DFT results

hexagonal Ni2La2GeAs (space group No. 187) by r2SCAN meta-GGA → free-carrier plasma frequency 2.9 eV, rms Fermi velocity √⟨v_F²⟩ 0.38 ×10⁶ m/s, logarithmic moment ωln of the Eliashberg function 13 meV, root-mean-square phonon energy ħω_2 weighted by electron–phonon coupling 16 meV, EPC constant λ × second moment of the phonon energy ⟨ω²⟩ 87 meV², median phonon energy weighted by α²F(ω)/ω 14 meV
BiSc3Te2 (space group I4/mmm) by r2SCAN meta-GGA → a-axis plasma energy 4.3 eV, c-axis plasma frequency 4.3 eV
orthorhombic SnLa (space group No. 63) by PBEsol+SOC → free-carrier plasma frequency 2.9 eV, rms Fermi velocity √⟨v_F²⟩ 0.35 ×10⁶ m/s, logarithmic moment ωln of the Eliashberg function 11 meV, root-mean-square phonon energy ħω_2 weighted by electron–phonon coupling 12 meV, EPC constant λ × second moment of the phonon energy ⟨ω²⟩ 45 meV², median phonon energy weighted by α²F(ω)/ω 11 meV
tetragonal CuZr2Sb3 (space group No. 115) by PBEsol+SOC → free-carrier plasma frequency 3.4 eV, rms Fermi velocity √⟨v_F²⟩ 0.40 ×10⁶ m/s, DOS at EF summed over both spin channels 0.59 per eV per atom, electron-phonon coupling strength 0.43, transport e-ph coupling strength (λtr) 0.47, phonon energy ħω where cumulative λtr(ω) reaches λtr/2 13 meV
monoclinic IrTe2 (space group No. 12) by r2SCAN meta-GGA → free-carrier plasma frequency 2.1 eV, rms Fermi velocity √⟨v_F²⟩ 0.49 ×10⁶ m/s, DOS at EF summed over both spin channels 0.17 per eV per atom, electron-phonon coupling strength 0.11, transport e-ph coupling strength (λtr) 0.11, phonon energy ħω where cumulative λtr(ω) reaches λtr/2 14 meV [measured: IrTe2 (P-3m1): plasma energy = 4.84 eV (roughly, in the basal plane, at 300 K, by optical reflectance, on a single crystal)]
hexagonal Rh3YB2 (space group No. 191) by r2SCAN meta-GGA → a-axis plasma energy 2.9 eV, c-axis plasma frequency 7.4 eV
orthorhombic SrSi6 (space group No. 63) by r2SCAN meta-GGA → free-carrier plasma frequency 4.7 eV, rms Fermi velocity √⟨v_F²⟩ 0.79 ×10⁶ m/s, DOS at EF summed over both spin channels 0.26 per eV per atom, electron-phonon coupling strength 0.47, transport e-ph coupling strength (λtr) 0.47, phonon energy ħω where cumulative λtr(ω) reaches λtr/2 17 meV
Pd5B2 (space group C2/c) by r2SCAN meta-GGA → free-carrier plasma frequency 4.3 eV, rms Fermi velocity √⟨v_F²⟩ 0.54 ×10⁶ m/s, logarithmic moment ωln of the Eliashberg function 17 meV, root-mean-square phonon energy ħω_2 weighted by electron–phonon coupling 27 meV, EPC constant λ × second moment of the phonon energy ⟨ω²⟩ 220 meV², median phonon energy weighted by α²F(ω)/ω 14 meV
tetragonal NiSrGe3 (space group No. 107) by r2SCAN meta-GGA → free-carrier plasma frequency 4.8 eV, rms Fermi velocity √⟨v_F²⟩ 0.70 ×10⁶ m/s, DOS at EF summed over both spin channels 0.34 per eV per atom, electron-phonon coupling strength 0.42, transport e-ph coupling strength (λtr) 0.41, phonon energy ħω where cumulative λtr(ω) reaches λtr/2 16 meV
orthorhombic SnSr (space group No. 63) by r2SCAN meta-GGA → free-carrier plasma frequency 2.5 eV, rms Fermi velocity √⟨v_F²⟩ 0.50 ×10⁶ m/s, logarithmic moment ωln of the Eliashberg function 10 meV, root-mean-square phonon energy ħω_2 weighted by electron–phonon coupling 12 meV, EPC constant λ × second moment of the phonon energy ⟨ω²⟩ 37 meV², median phonon energy weighted by α²F(ω)/ω 11 meV
monoclinic Ga2Ru2La2C (space group No. 12) by r2SCAN meta-GGA → free-carrier plasma frequency 3.0 eV, rms Fermi velocity √⟨v_F²⟩ 0.40 ×10⁶ m/s, DOS at EF summed over both spin channels 0.43 per eV per atom, electron-phonon coupling strength 0.45, transport e-ph coupling strength (λtr) 0.46, phonon energy ħω where cumulative λtr(ω) reaches λtr/2 12 meV
TbCoSi3 (space group I4mm) by r2SCAN meta-GGA → a-axis plasma energy 4.3 eV, c-axis plasma frequency 3.5 eV
orthorhombic Al5CuPdLa (space group No. 44) by r2SCAN meta-GGA → a-axis plasma energy 5.0 eV, ħω_p,b 4.0 eV, c-axis plasma frequency 4.3 eV
half-Heusler BiNiZr by r2SCAN meta-GGA → free-carrier plasma frequency 4.2 eV, rms Fermi velocity √⟨v_F²⟩ 0.45 ×10⁶ m/s, DOS at EF summed over both spin channels 0.69 per eV per atom, electron-phonon coupling strength 0.65, transport e-ph coupling strength (λtr) 0.81, phonon energy ħω where cumulative λtr(ω) reaches λtr/2 10 meV
tetragonal TaB2 (space group No. 141) by PBEsol+SOC → a-axis plasma energy 8.8 eV, c-axis plasma frequency 8.2 eV
Sc4InS2 (space group Cmcm) by r2SCAN meta-GGA → free-carrier plasma frequency 2.7 eV, rms Fermi velocity √⟨v_F²⟩ 0.30 ×10⁶ m/s, DOS at EF summed over both spin channels 0.65 per eV per atom, electron-phonon coupling strength 0.37, transport e-ph coupling strength (λtr) 0.41, phonon energy ħω where cumulative λtr(ω) reaches λtr/2 18 meV